DFT results

| formula | symmetry | system | experiment | method | result |
|---|---|---|---|---|---|
| ordered Hf0.6Zr0.4S0.2Se1.8 | P3m1, No. 156 | neutral zirconium on the hafnium site (Zr_Hf) (site 1 of 3), 45-atom simulation cell | - | DD-r2SCANH | computed largest energy gap near the Fermi level 1.122 eV; computed energy separation between the highest filled and lowest empty states 1.122 eV |
| triclinic NbBiO4 | - | silicon replacing bismuth (Si_Bi) (6-fold site), 1 out of 4 | NbBiO4 (P-1): optical gap 3.36 eV (at an unstated temperature, by diffuse reflectance, on a polycrystal) | DSH | computed largest energy gap near the Fermi level 2.581 eV; computed energy separation between the highest filled and lowest empty states 2.581 eV; net spin magnetization integrated over the cell 1 μ_B; max. atomic spin moment ms 0.148 μ_B |
| ordered InP0.5Sb0.5 | P1, No. 1 | - | - | HSE06 | computed largest energy gap near the Fermi level 0.438 eV; computed energy separation between the highest filled and lowest empty states 0.438 eV |
| Ga5In2Sb7 | P1, No. 1 | - | - | HSE06 | computed largest energy gap near the Fermi level 0.526 eV; computed energy separation between the highest filled and lowest empty states 0.526 eV |